Calculated properties

LiNbO3, (0001) film, about 9 Å thick, with K for the outermost Li; DFT-LDA; calculated lowest direct band-gap energy E_dir: 3.366 eV
Si₃C₂Ge(1 0 0) surface [C2], 9.9 Å film; HSE06@PBE; calculated lowest direct band-gap energy E_dir: 1.071 eV
CaCdF4 [P4/mmm], (101) surface, 9.5 Å film; GGA-PBE; calculated lowest direct band-gap energy E_dir: 4.237 eV
Ta₂O₅(0 1 0) surface [Cmmm], 19.7 Å film; GGA-PBEsol; calculated lowest direct band-gap energy E_dir: 1.871 eV [expt.: bulk Ta2O5 (Amm2): band gap 4.0 eV (powder, diffuse reflectance)]
CdGeI₄ [Pm]; LAK; calculated lowest direct band-gap energy E_dir: 2.638 eV
Ga3AlIn2N6 [P31m]; RPBE; calculated lowest direct band-gap energy E_dir: 1.364 eV
AlN(101̄0) surface, 16.2 Å film; PBE+D3; calculated lowest direct band-gap energy E_dir: 2.959 eV [expt.: bulk AlN (2H, P63mc): band gap 6.2 eV (direct)]
Mg₄S₂SeTe(112̄0) surface [P3m1], 4.2 Å film; GGA-PBE; calculated lowest direct band-gap energy E_dir: 3.341 eV
cubic BAs [F-43m]; DFT-LDA; calculated lowest direct band-gap energy E_dir: 3.388 eV [expt.: smallest direct gap 4.12 eV (298 K, ellipsometry)]
MgCd₂SeTe₂(112̄0) surface [P3m1], 4.5 Å film; HSE06@PBE; calculated lowest direct band-gap energy E_dir: 2.970 eV
β-Ga2Se3 [Cc], (010) surface, 17.5 Å film; HSE06@PBE; calculated lowest direct band-gap energy E_dir: 2.155 eV [expt.: bulk Ga2Se3 (β, Cc): band gap 1.98 eV (300 K, electrical)]
InAlP₂(1 0 0) surface [Pmn2₁], 6.0 Å film; r²SCAN; calculated lowest direct band-gap energy E_dir: 1.712 eV [expt.: Al0.5In0.5P (alloy, F-43m): smallest direct gap 2.69 eV (film, 5 K)]